DFT results

Formula & Symmetry & Case & Theory & Remark & Result & experiment \\
\hline
hexagonal MgB2 & - & - & PBEsol & - & DOS within ~0.4 eV of EF 0.228 states/eV per atom; direction-averaged ωp 7.154 eV; in-plane Drude plasma frequency 7.269 eV; free-carrier plasma energy in the c direction 6.919 eV; ρ0λ averaged over transport directions 8.892 10⁻¹⁶ Ω m²; basal-plane resistivity scaling figure of merit (ρ0λ) 8.306 10⁻¹⁶ Ω m² & plasma energy 6.3 eV (roughly, along c, from the spectral weight below 1.7 eV, at room temperature, by ellipsometry and reflectivity, on a single crystal), plasma energy 6.3 eV (in the basal plane, 295 K, ellipsometry and reflectivity) \\
NaCl-type AlSb & - & - & OFR2 & - & theoretical band gap Eg 0.0 eV & AlSb (sphalerite, F-43m): band gap 1.6 eV (298 K) \\
Sn5Ge3Si2 & No. 8 & - & PET-MAD-S 1.6 (machine-learned potential) & - & polycrystalline shear modulus in the Voigt-Reuss-Hill approximation 27.75 GPa; modulus of elasticity (Hill average) 70.84 GPa; ν (Hill average) 0.277; estimated Vickers hardness (empirical correlation) 4.190 GPa; speed of sound (longitudinal, polycrystalline) 4.197 km s⁻¹; speed of sound (shear waves, polycrystal) 2.333 km s⁻¹ & - \\
AgGaSSe & No. 160 & - & r2SCAN+D3(BJ) & - & ρ_calc 5.079 g/cc; average nearest-neighbour interatomic distance 2.434 angstrom; unit-cell edge length a 3.960 angstrom; unit-cell parameter c 41.70 angstrom; Ag-site bond length averaged over the 4 nearest neighbours 2.425 angstrom & - \\
AlSbO4 & P2/c & - & SevenNet-l3i5 (machine-learned potential) & - & E_f -2.1 eV atom⁻¹ & - \\
MgZn2Se3 & No. 36 & - & SevenNet-l3i5 (machine-learned potential) & - & mean atomic volume 25 Å3/atom & - \\
ScMgPd6 & No. 123 & - & PBEsol & - & lowest zone-center optical phonon frequency (negative if imaginary) 97.63 cm^-1; phonon-induced electrical resistivity parallel to the basal plane at 300 K 13.97 μΩ·cm; c-axis resistivity due to electron-phonon scattering at 300 K 15.80 μΩ·cm; EPC constant λ 0.293; mean free path of electrons at 300 K 8.870 nm & - \\
Ta4GeSi7 & No. 25 & - & PBEsol & without LO-TO splitting & highest Γ-point phonon frequency 348 cm^-1 & - \\
Au3BiSe4 & No. 121 & - & r2SCAN & - & DOS within ~0.4 eV of EF 0.571 states/eV per atom; maximum zone-centre phonon frequency ω_max of the modelled cell 167.7 cm^-1 & - \\
SnGe3O4 & No. 1 & under biaxial strain of +2.25% in the (001) plane & DD-r2SCANH & - & theoretical smallest valence-to-conduction band gap at the same k-point 2.850 eV & - \\
In3GaAl2Sb6 & No. 115 & - & r2SCAN & without LO-TO splitting & highest Γ-point phonon frequency 319 cm^-1 & - \\
YCuTeS & No. 8 & - & BLYP & - & ΔH_mix relative to YCuS2 (P3m1) and YCuTe2 (P3m1) 33.45 meV atom⁻¹ & - \\
Ga3AlAsSb3 & P3m1 & - & HSE12s & - & bulk elastic modulus 58 GPa & - \\
Au3Ag3Al2 & P-62m & - & r2SCAN & - & unit-cell edge length a 7.345 angstrom; ρ_calc 11.90 g/cc; average nearest-neighbour interatomic distance 2.752 angstrom & - \\
CoSiN2 & No. 194 & constrained to the CoCN2 lattice & MACE-MPA-0 (machine-learned potential) & - & lowest zone-center optical phonon frequency (negative if imaginary) -135.6 cm^-1 & - \\
Li2PdSb & F-43m & - & r2SCAN & - & mean atomic volume 16 Å3/atom & - \\
CuNbO3 & C2/m & +2.4% biaxial strain in the (001) plane & HSE06 & - & theoretical band gap Eg 2.1 eV & unstrained CuNbO3 (monoclinic, C2/m): band gap 2.0 eV \\
Y3Ru2Pt & No. 123 & - & r2SCAN & - & ρ_calc 9.189 g/cc; average nearest-neighbour interatomic distance 2.941 angstrom; unit-cell edge length a 3.446 angstrom; unit-cell parameter c 10.10 angstrom; Pt-site bond length averaged over the 14 nearest neighbours 3.171 angstrom & - \\
LaPdPb2Si & No. 107 & constrained to the LaPdGe2Si lattice & PET-MAD-S 1.6 (machine-learned potential) & - & lowest zone-center optical phonon frequency (negative if imaginary) 90.45 cm^-1 & - \\
RhZn2In & No. 119 & - & MACE-MPA-0 (machine-learned potential) & - & polycrystalline shear modulus in the Voigt-Reuss-Hill approximation 44.23 GPa; modulus of elasticity (Hill average) 117.3 GPa; elastic stiffness c11 149.9 GPa; elastic stiffness c12 108.3 GPa; elastic stiffness c13 81.88 GPa; elastic stiffness c33 169.1 GPa & - \\
Hf2TiS4Se2 & No. 8 & - & SevenNet-0+D3(BJ) (machine-learned potential) & - & polycrystalline shear modulus in the Voigt-Reuss-Hill approximation 25.12 GPa; modulus of elasticity (Hill average) 63.23 GPa; ν (Hill average) 0.259 & - \\
LaCu2P2 & P-3m1 & - & r2SCAN & - & phonon-induced electrical resistivity parallel to the basal plane at 300 K 22.32 μΩ·cm; c-axis resistivity due to electron-phonon scattering at 300 K 24.48 μΩ·cm; EPC constant λ 0.351; mean free path of electrons at 300 K 6.780 nm & - \\
Ti2S & No. 164 & - & PBEsol+DMFT & - & largest persistent d-electron local moment in the paramagnet 0.074 μ_B; maximum instantaneous local moment of a d shell 1.625 μ_B; quasiparticle mass renormalization 1.192 & - \\
YTiC & P4/nmm & - & r2SCAN & - & DOS within ~0.2 eV of EF 0.717 states/eV per atom & - \\
Hf2Zr2O & P-3m1 & - & r2SCAN+rVV10 & - & theoretical band gap Eg 0.0 eV & - \\
Ta4NiCo & No. 97 & - & EAM (force field) & - & lowest zone-center optical phonon frequency (negative if imaginary) 71.63 cm^-1 & - \\
In5AlSb6 & No. 146 & - & PBEsol & - & polycrystalline shear modulus in the Voigt-Reuss-Hill approximation 21.35 GPa; modulus of elasticity (Hill average) 55.12 GPa; elastic stiffness c11 74.86 GPa; elastic stiffness c12 32.01 GPa; elastic stiffness c13 23.40 GPa; elastic stiffness c33 87.80 GPa & - \\
In2At3 & I41/amd & - & r2SCAN & - & bulk elastic modulus 18 GPa & - \\
Ba2IrNiO6 & No. 225 & biaxially strained by +3% in the (001) plane, cell otherwise fixed & r2SCAN & doubtful: two programs disagree under PBEsol & magnetization M 0.5 Bohr magnetons per atom & - \\
Ga5SbAs4 & I-4m2 & - & r2SCAN & - & me* 0.04 m_e & - \\
InGaTe3 & No. 36 & - & PET-OMAD-S+D3(BJ) (machine-learned potential) & - & mean atomic volume 29 Å3/atom & - \\
Mg4SnSe2Te3 & No. 160 & under biaxial strain of -2% in the (0001) plane & HISS+SOC & - & mean atomic volume 24 Å3/atom & - \\